roterbärite (PdCuBiSe<sub>3</sub>) was studied in HSE06, where its computed least direct gap equals 1.07 eV, its computed band gap with spin-orbit coupling equals 0.83 eV and its computed least direct gap with spin-orbit coupling equals 0.85 eV.

C<sub>7</sub>H<sub>5</sub>FeNO<sub>5</sub> [P2<sub>1</sub>/c] was studied in HSE06, where its computed least direct gap equals 1.54 eV.

As measured, Y4Ba3O9 (R3) has a band gap of 5.59 eV (powder, diffuse reflectance). Within HSE06, Y<sub>4</sub>Ba<sub>3</sub>O<sub>9</sub> [R32] is found to have a computed least direct gap of 4.79 eV and a computed band gap with spin-orbit coupling of 4.79 eV.

Within HSE06, NdOF (neodymium oxide fluoride) [Pnma] (remark: 4f levels left out) is found to have a computed least direct gap of 6.63 eV.

Fe2O(CO3)2 [P321] was studied in r²SCAN+U, where its computed least direct gap equals 3.14 eV.

Within HSE06, C15H13FN2O [C2] is found to have a computed least direct gap of 4.10 eV and a computed band gap with spin-orbit coupling of 3.91 eV.

Within HSE06, Ag<sub>6</sub>CaCl<sub>8</sub> [P-3] is found to have a computed least direct gap of 3.43 eV and a computed band gap with spin-orbit coupling of 3.12 eV.

Within r²SCAN+rVV10, C16H8F6 [C2/c] is found to have a computed least direct gap of 3.36 eV.

C<sub>10</sub>H<sub>15</sub>Cl<sub>2</sub>CrO [P-1] was studied in HSE06, where its computed least direct gap equals 2.68 eV.

C<sub>6</sub>H<sub>13</sub>Cl<sub>2</sub>NO<sub>5</sub> [P2<sub>1</sub>] was studied in HSE06, where its computed least direct gap equals 6.24 eV and its computed band gap with spin-orbit coupling equals 6.20 eV.

Within HSE06, MgNiPt2O6 [Cmmm] is found to have a computed least direct gap of 2.78 eV and a computed band gap with spin-orbit coupling of 2.69 eV.

AlGa<sub>2</sub>Ag<sub>3</sub>Se<sub>6</sub> [I-4] was studied in HSE06, where its computed least direct gap equals 1.69 eV and its computed band gap with spin-orbit coupling equals 1.65 eV.

Within HSE06, RbAgAuBr6 [P1] is found to have a computed least direct gap of 1.37 eV and a computed band gap with spin-orbit coupling of 1.03 eV.

Nb<sub>15</sub>Ba<sub>2</sub>O<sub>32</sub> [R-3] was studied in HSE06, where its computed least direct gap equals 0.11 eV.

HoNdNa<sub>2</sub>O<sub>4</sub> [I-4m2] was studied in HSE06 (remark: 4f levels left out), where its computed least direct gap equals 5.37 eV.

InNaGe<sub>2</sub>Cl<sub>6</sub> [C2/c] was studied in r²SCAN+rVV10, where its computed least direct gap equals 3.45 eV.